Calculated properties

B4AlSb3As2 (Imm2); PET-OMAD-S (machine-learned potential); polycrystalline shear modulus in the Voigt-Reuss-Hill approximation: 61.01 GPa; Young's modulus (Voigt–Reuss–Hill average): 151.3 GPa; highest zone-center phonon frequency of the computed cell: 645.1 cm-1; mixing energy relative to B₄AlSb₅ and B₄AlAs₅ in the Cm structure: 21.12 meV/atom; Poisson's ratio (Voigt–Reuss–Hill average): 0.240; Vickers hardness (empirical model): 9.213 GPa
indium(101̄0) slab (#194), 5.8 Å thick layer; PBEsol; density of states within about 0.2 eV of the Fermi energy: 0.515 states/eV per atom
NbWCr2N2 (P4mm), (110) surface, 6.4 Å film; PBE (remark: doubtful); density of states within about 0.2 eV of the Fermi energy: 0.730 states/eV per atom
In3GaAs2Sb2 (R3m), neutral In vacancy (next to 3 As and 1 Sb), 32-atom cell; AM05; theoretical HOMO-LUMO gap: 0.000 eV
MnNiP(010) slab (#62), 3.4 Å thick layer; LDA; magnetic moment per atom: 0.98 Bohr magnetons per atom
PtMo₃Se₈ (#25); rev-vdW-DF2; density of states within about 0.4 eV of the Fermi energy: 0.362 states/eV per atom
GaAl₃N₄ (#8); r²SCAN; lattice parameter a: 10.08 angstrom; b-axis length: 6.248 angstrom; cell parameter along the c axis: 7.393 angstrom
LiFeP(100) slab (#129), 7.3 Å thick layer; PBEsol (remark: doubtful); specific surface energy: 1.86 J/m^2
germanium nitride (#220); HSE06@PBE; theoretical largest energy gap near the Fermi level: 2.862 eV; theoretical HOMO-LUMO gap: 2.862 eV
SnSi₂O₆ (#5), neutral vacant O site (VO) (site 2 of 3), 36-atom cell, μ_i = μ_i(pure element); r²SCAN (remark: doubtful: it includes the strain energy of another functional's geometry); defect formation enthalpy ΔH_f: 5.68 eV
CdSb (Pbca), (001) surface, 13.1 Å film; PBE; specific surface energy: 0.24 J/m^2
GeSi₃(001) slab (#63), 7.8 Å layer with hydrogen surface passivation; revTPSS; theoretical minimum vertical band gap: 1.229 eV
Sr₄As₂O (#139); PBE; formation energy: -1.61 eV atom⁻¹
rhombohedral cesium germanium chloride(112̄0) slab, 7.7 Å thick layer; PBE; specific surface energy: 0.05 J/m^2
gallium nitride, neutral vacant N site (VN), 36-site supercell, μ_Ga at the Ga-rich limit; PET-OMat-S+D3(BJ) (machine-learned potential); defect formation enthalpy ΔH_f: 1.82 eV
Hg₂Zn₂S₃Se (#156), neutral vacant Zn site (VZn) (site 2 of 2), 32-site supercell; PBE; theoretical largest energy gap near the Fermi level: 0.564 eV; theoretical HOMO-LUMO gap: 0.000 eV
GaAl₃PSbAs₂ (#38); PBE; mass density: 3.858 g/cm³; average nearest-neighbor distance ⟨d_NN⟩: 2.465 angstrom; lattice parameter a: 4.100 angstrom; b-axis length: 8.217 angstrom; cell parameter along the c axis: 11.58 angstrom; mean Sb–neighbor distance (4 nearest neighbors): 2.608 angstrom
TaC (F-43m), (110) surface, 10.2 Å film; r²SCAN; vacuum work function: 3.99 eV; vs expt.: TaC (Fm-3m): work function = 4.38 eV
molybdenum mononitride (#194), neutral N interstitial (Nᵢ), 32-site supercell; LDA; density of states within about 0.4 eV of the Fermi energy: 0.365 states/eV per atom
hcp Cu (P63/mmc), (0001) surface, 4.1 Å film; PBE; vacuum work function: 4.41 eV; vs expt.: Cu (Fm-3m): work function = 4.4 eV (clean surface)
magnesium sulfide(101̄0) slab (#186), 10.4 Å thick layer; r²SCAN; conduction band minimum below the vacuum level: 3.27 eV
CsRbPdCl₆ (#216), neutral vacant Rb site (VRb), 36-site supercell; r²SCAN; average displacement of first-nearest-neighbor atoms away from the defect site: 0.069 angstrom; max. displacement of host atoms: 0.080 angstrom
Nb₂HfO₆(001) slab (#136), 4.5 Å thick layer; HSE06; theoretical minimum vertical band gap: 3.123 eV
YInN₂(110) slab (#123), 4.8 Å thick layer; MACE-MPA-0 (machine-learned potential); specific surface energy: 0.76 J/m^2